Simulation summary

| formula | space group | system | theory | remark | result | measured |
|---|---|---|---|---|---|---|
| BaAg2 | #74 | (10-12) slab | r²SCAN | - | surface energy σ 0.64 J/m^2 | - |
| K2AsS3 | #14 | - | r²SCAN | - | formation enthalpy -0.87 eV atom⁻¹ | - |
| Hf2AgN | #63 | - | HSE06 | - | net magnetization 0.00 μB/atom | - |
| Ba3GeO | #62 | - | HSE06 | - | N_v*K* (electrons, HSE06) 1; effective mass m* of electrons along the axis of smallest mass from the HSE06 hybrid functional 0.23 mₑ; maximum eigenvalue of the electron effective mass tensor at the HSE06 level 0.91 mₑ; smallest HSE06 direct gap between the first and second conduction bands near the band edge 0.14 eV; assured electron Fermi-surface complexity factor N_v*K* at the HSE06 level 1; assured DOS mass m_d* for electrons from HSE06 0.39 mₑ | - |
| Sr2Cu2In | Immm | (112) surface | r²SCAN | - | work function φ 2.99 eV | - |
| Ca3Pd2Ga2 | #57 | wavelength: 633, thickness: 10 | PBEsol, for the best-conducting or the mean polarisation | above a zero of ε1 at 3.49 eV that is too damped to count | lowest plasmon energy (best-conducting or mean polarization) 11.48 eV | - |
| Mg5SeS4 | #87 | - | HSE06 | - | calculated smallest direct gap 3.84 eV | - |
| Sc4Ga4O11 | #1 | - | HSE06 | - | calculated smallest direct gap 2.89 eV; calculated electronic band gap E_g with SOC included 2.71 eV | - |
| double perovskite calcium magnesium tungstate | - | - | HSE06 | - | calculated smallest direct gap 4.96 eV; calculated electronic band gap E_g with SOC included 4.80 eV | - |
| thortveitite-type scandium disilicate | - | - | r²SCAN | - | lattice thermal conductivity along the a axis at 300 K from the Boltzmann transport equation with r2SCAN 9.67 W m-1 K-1; BTE-calculated b-direction phonon thermal conductivity κ_ph at 300 K in r2SCAN 8.82 W m-1 K-1; c-axis lattice thermal conductivity at 300 K from the Boltzmann transport equation with r2SCAN 10.89 W m-1 K-1; thermal-conductivity-weighted median phonon mean free path at 300 K from r2SCAN BTE calculations 38.0 nm; direction-averaged phonon thermal conductivity of the isotopically pure crystal at 300 K from the Boltzmann transport equation with r2SCAN 9.80 W m-1 K-1; 4-phonon to total scattering rate ratio for heat-carrying modes (phonon BTE, r2SCAN, 300 K) 15.3 % | thermal conductivity 9.3 W/(m K) (polycrystal, 295 K, steady-state thermoreflectance) |
| SRO | #62 | - | Meep, on r2SCAN | - | polarization extinction ratio (PER) of the wire grid at 248 nm 13.1 dB; WGP transmittance at 248 nm 57 % | - |
| Li2CeP2 | #164 | element: P, hole: whole | HSE06, with a whole hole | - | energy of the first inflection in the phosphorus K-edge XANES calculated with HSE06 2140.0 eV; photon energy of the first P K-edge NEXAFS peak at the HSE06 level 2143.9 eV; first-peak cross-section of the P K-edge XANES (HSE06) 0.12 Mb; position of the most intense feature in the phosphorus K-edge spectrum with the HSE06 hybrid functional 2147.9 eV | - |